Simulation summary

| formula | space group | case | lab value | method | remark | result |
|---|---|---|---|---|---|---|
| Fe2RuCo3Ni6 | Cm | - | - | MACE-MPA-0 (machine-learned potential) | - | bulk modulus B0 187 GPa |
| Sn2Si3C2Ge3 | Cm | - | - | GGA-PBE | - | density of states N(E) averaged over approximately EF ± 0.4 eV 0.165 states/eV per atom |
| Fe2Co3PtNi2 | Pmmm | - | - | MACE-MPA-0 (machine-learned potential) | - | ΔEf -0.08 eV per atom |
| Cu2Sb2Se5 | P-3m1 | - | - | PET-MAD-S 1.6 (machine-learned potential) | doubtful: it includes the strain energy of another functional's geometry | ΔEf -0.17 eV per atom |
| zinc-blende AlAs | F-43m | - | shear modulus 44 GPa, Young's modulus 116 GPa, C11 120.2 GPa, C12 57.5 GPa (zincblende), C44 59.5 GPa (zinc blende, 300 K), Poisson's ratio 0.3 (zincblende) | r²SCAN | - | Voigt–Reuss–Hill shear modulus 45.21 GPa; Hill Young's modulus EH 113.3 GPa; C11 117.6 GPa; C12 56.13 GPa; C44 58.54 GPa; νH 0.254 |
| InGaAl2N4 | P3m1 | (11-20) surface plane, 6.5 Å film | - | LDA | - | E_vac − E_VBM 5.90 eV |
| bismuth selenochloride (BiSeCl) | Pnma | (0 0 1) surface plane, 15.6 Å film | - | HSE06@PBE | - | E_vac − E_VBM 6.50 eV |
| Pb4S2SeTe | C2/m | (1 0 0) surface plane, 21.1 Å film | - | revTPSS | - | surface energy σ 0.46 J m-2 |
| In3AlO6 | R3 | neutral In vacancy (site 1 of 3), 40-atom cell | - | HSE06@PBE | - | calculated largest energy gap near the Fermi level 1.334 eV; calculated energy gap between occupied and unoccupied states 0.868 eV; net μ_spin per cell 3 μ_B; maximum local spin moment 0.312 μ_B |
| MoNiSi | F-43m | neutral antisite molybdenum on the silicon sublattice (MoSi), 24-atom cell | - | GGA-PBEsol | doubtful | density of states N(E) averaged over approximately EF ± 0.4 eV 1.013 states/eV per atom; DOS spin polarization near EF 4.13 %; net μ_spin per cell 1.433 μ_B; maximum local spin moment 0.124 μ_B |
| ScSb3Se2Te4 | - | neutral vacancy on the antimony sublattice (VSb) (site 3 of 3) in a sheet, 20-atom cell | - | GGA-PBE | doubtful: the cell, or its vacuum, may be too small for this result | calculated largest energy gap near the Fermi level 0.837 eV; calculated energy gap between occupied and unoccupied states 0.000 eV |
| TaMoCN | P-6m2 | (11-20) surface, 10.8 Å film | - | r²SCAN | - | density of states N(E) averaged over approximately EF ± 0.2 eV 0.431 states/eV per atom |
| SnSSe | P2_1/m | - | SnSSe (alloy, P-3m1): band gap 1.59 eV (nanostructure, diffuse reflectance) | PBE+D3 | - | calculated largest energy gap near the Fermi level 0.778 eV; calculated energy gap between occupied and unoccupied states 0.778 eV |
| hexagonal antiperovskite Ba3NBi | - | - | - | PET-MAD-S 1.6 (machine-learned potential) | - | ΔEf -1.04 eV per atom |
| tetragonal molybdenum dioxide | - | - | - | GGA-PBEsol | - | net magnetization 0.65 Bohr magnetons per atom |
| ordered SnS0.25Se1.75 | Pm | two-dimensional crystal, 1 layer | - | HSE | - | calculated E_gap 1.47 eV |
| MoCoSi | F-43m | - | - | GGA-PBE | - | θD^el 467.2 K |
| CuAu-ordered In0.5Ga0.5Sb | - | neutral vacancy on the indium sublattice (VIn), 32-atom cell | - | LDA | doubtful | net μ_spin per cell 0.346 μ_B; maximum local spin moment 0.040 μ_B |
| MoSi2-type Au2Al | - | (0 0 1) surface plane, 8.8 Å film | - | GGA-PBEsol | - | mean nearest-neighbour distance 2.715 Å; z_max − z_min of the slab's atomic positions 7.167 Å; smallest interatomic separation 2.675 Å |
| Sn3S5Se | R3 | two-dimensional crystal, 3 layers | - | HSE06@PBE | doubtful | CBM depth below vacuum 5.21 eV |
| nickel germanide (NiGe) | - | slab cut parallel to the (001) plane, about 9 Å thick, with Si for the outermost Ge | - | GGA-PBE | - | density of states N(E) averaged over approximately EF ± 0.2 eV 0.456 states/eV per atom |
| wurtzite AlP | P63mc | (11-20) surface, 9.7 Å film | bulk AlP (F-43m): band gap 2.45 eV (300 K) | LDA | - | calculated E_gap 1.78 eV |
| La3YAl4O12 | Im-3m | - | - | SevenNet-0 (machine-learned potential) | - | atomic volume 10.9 Å³ per atom |
| hafnium oxide (HfO2) | Pca2_1 | (0 1 0) surface plane, 15.0 Å film | - | GGA-PBEsol | - | surface energy σ 2.01 J m-2 |